* tetragonal Al5GaGeTi2(001) slab in I-4m2, No. 119: the study of adsorption in HSE06+D4 (starting from r2SCAN's structures) E_ads(Cl) from HSE06+D4 -1.07 eV
* orthorhombic BaCd2O3 in Immm, No. 71: r²SCAN average volume per atom 16 Å³ per atom
* Li4WO5 in P-1: HSE06 calculated minimum direct band gap 5.09 eV; vs experimental value: optical gap 4.12 eV (powder, absorption onset in UV-Vis diffuse reflectance)
* tetragonal BiNa7S2 in I41md, No. 109: HSE06 with spin-orbit coupling difference between the direct and fundamental band gaps (HSE06+SOC) 0.00 eV, HSE06 energy gap without minus with spin-orbit interaction 0.34 eV
* tetragonal PbPt2SnTh2 in P-4m2, No. 115: r2SCAN+rVV10 enthalpy of formation -1.1 eV/atom
* Zr13Nb3N16 in Pm-3m: GGA-PBEsol average volume per atom 12 Å³ per atom
* tetragonal GaNaSe2 in I4/mcm, No. 140: r²SCAN shear elastic modulus 14 GPa, E-modulus 36 GPa
* trigonal BaC2 in P3121, No. 152: HSE06 with spin-orbit coupling where it matters, at 300 K m*_DOS,e (HSE06) 1.41 m₀